First-principles data

1. CdMnGeO4 [Imma]: r2SCAN+U+rVV10 bulk modulus 158 GPa
2. C14 TiMn2: r²SCAN bulk modulus 88 GPa
3. zinc-blende aluminum antimonide: r2SCAN+rVV10 bulk modulus 57 GPa; vs measured: bulk modulus 59 GPa (polycrystal, 298 K)
4. RbInO2 [I-42d]: r2SCAN+rVV10 bulk modulus 51 GPa
5. CuFeIn2O5 [P-6m2]: r2SCAN+U bulk modulus 166 GPa
6. Fe5BeB2 [I4/mcm]: r²SCAN bulk modulus 203 GPa
7. HP-bismuth oxide: r²SCAN bulk modulus 42 GPa; vs measured: bulk modulus 32.8 GPa (equation of state from high-pressure diffraction)
8. FePdAl2 [Pm-3m]: r²SCAN bulk modulus 118 GPa